Simulation summary

Compound & Symmetry & Case & Theory & Remark & Result & lab value \\
\hline
BC$_{2}$N & Pmm2, no. 25 & -2.25% biaxial strain in the (100) plane, other dimensions held & SevenNet-0+D3(BJ) (machine-learned potential) & without LO-TO splitting & ω$_{max}$(Γ) 1183 1/cm & - \\
ordered Ba$_{0.5}$Ca$_{0.5}$NbO$_{3}$ & P4/mmm, no. 123 & +2.25% uniaxial strain along [100] & PET-MAD-S 1.6 (machine-learned potential) & - & strain energy per atom 5.835 meV atom⁻¹; longitudinal stress in uniaxial tension (+) or compression (−) 6.033 GPa & - \\
CrTe$_{2}$ & - & sheet & DFT (PBEsol) & not the ground state & magnetic moment 0.79 μB/atom & - \\
InGa$_{3}$As$_{3}$Bi & Amm2, no. 38 & - & DFT (PBEsol) & - & lattice parameter along the a axis 4.187 Å; cell length b 8.404 Å; lattice parameter c 11.89 Å; ρ 6.015 g/cc; mean nearest-neighbour (NN) spacing 2.503 Å; shortest bond length from Ga to its first coordination sphere 2.452 Å & - \\
Ga$_{2}$CuInO$_{4}$ & P-6m2, no. 187 & -1.6% biaxial strain in the (10-10) plane & MACE-MPA-0+D3(BJ) (machine-learned potential) & - & strain energy per atom 6.419 meV atom⁻¹; average in-plane stress (σ$_{xx}$ + σ$_{yy}$)/2 (tensile > 0) -5.479 GPa & - \\
ordered Mg$_{0.5}$Zn$_{0.5}$O & R3m, no. 160 & - & DFT (LDA) & doubtful & harmonic average of the effective mass of holes over crystal directions 0.744 m0 & - \\
BiLiCs$_{2}$Cl$_{6}$ & P4/mmm, no. 123 & - & DFT (PBEsol) & - & V/N 30.9 A^3/atom & - \\
CaPbHfTiO6 & I-4 & +1% biaxial strain in the (110) plane & DFT (PBE) & - & computed minimum direct energy gap 2.620 eV & - \\
InGa2N3 & P63mc & - & HSE03 & - & computed minimum direct energy gap 1.517 eV & - \\
Zn$_{2}$CdTe$_{3}$ & C222$_{1}$, no. 20 & - & DFT (r2SCAN) & - & lattice parameter along the a axis 6.280 Å; cell length b 18.72 Å; lattice parameter c 6.254 Å; ρ 5.655 g/cc; mean nearest-neighbour (NN) spacing 2.681 Å; shortest bond length from Zn to its first coordination sphere 2.648 Å & - \\
In3GaSe2S2 & P3m1 & - & PBE+D3(BJ) & - & harmonic average of the effective mass of holes over crystal directions 0.211 m0 & - \\
α-quartz SiO2 & P3221 & - & GW (G0W0 from PBE) & - & computed minimum direct energy gap 9.199 eV & SiO2 (P42/mnm): optical gap = 8.75 eV (single crystal, 290 K, optical absorption threshold) \\
AlIn$_{2}$As$_{3}$ & I-4m2, no. 119 & -2.4% biaxial strain in the (110) plane & DFT (r2SCAN) & - & strain energy per atom 9.200 meV atom⁻¹; average in-plane stress (σ$_{xx}$ + σ$_{yy}$)/2 (tensile > 0) -2.364 GPa & - \\
NbGaCs$_{4}$Br$_{12}$ & R-3m, no. 166 & on the lattice of Cs4InNbBr12 & HSE06@PBE & - & computed band gap 1.86 eV & - \\
FeV & Pm-3m, no. 221 & -1.5% biaxial strain in the (001) plane & DFT (LDA) & - & magnetic moment 0.34 μB/atom & unstrained FeV (Pm-3m): saturation moment per atom = 0.41 μB (saturation magnetisation) \\
BaK$_{3}$Se$_{2}$I & P4/mmm, no. 123 & - & DFT (PBEsol) & - & enthalpy of formation -1.36 eV atom⁻¹ & - \\
Sc$_{2}$PBr & P4/mmm, no. 123 & - & DFT (PBEsol) & - & lattice parameter along the a axis 4.698 Å; lattice parameter c 3.268 Å; ρ 4.623 g/cc; mean nearest-neighbour (NN) spacing 2.861 Å; shortest bond length from Sc to its first coordination sphere 2.861 Å; first-shell Sc bond distance (max.) 2.861 Å & - \\
ordered Ba$_{0.5}$Ca$_{0.5}$Cd$_{2}$Sb$_{2}$ & P2/m, no. 10 & +3% uniaxial strain along [010] & DFT (PBE) & - & V/N 31.9 A^3/atom & - \\
Li2Co2Ta2O9 & P-3c1 & - & DFT (r2SCAN) & - & maximum local spin moment 0.000 μ_B & - \\
TaSrNO$_{2}$ & Pmm2, no. 25 & - & PET-MAD-S 1.6 (machine-learned potential) & - & ΔE (vs. C2/m phase) 51.60 meV atom⁻¹ & - \\
Cs2AgInCl6 double perovskite & Fm-3m & - & DFT (PBE) & - & V/N 30.2 A^3/atom & volume = 28.68 Å³/atom (213 K, diffraction) \\
BiSmCuO₄ & I4mm & - & DFT (PBE) & - & ρ 8.256 g/cc; mean nearest-neighbour (NN) spacing 2.166 Å; lattice parameter along the a axis 3.934 Å; lattice parameter c 12.65 Å; ⟨d⟩ from the Bi site to its 4 NNs 2.275 Å & - \\
Al$_{2}$CO & P-6m2, no. 187 & - & DFT (PBEsol) & - & lattice parameter along the a axis 3.454 Å; lattice parameter c 4.066 Å; ρ 3.241 g/cc; mean nearest-neighbour (NN) spacing 1.994 Å & Al2CO (wurtzite, P63mc): density = 3.09 g/cm³ (X-ray density) \\
Pb2Cd2SeTe3 & Pmmm & - & MACE-MPA-0 (machine-learned potential) & - & enthalpy of formation -0.38 eV atom⁻¹ & - \\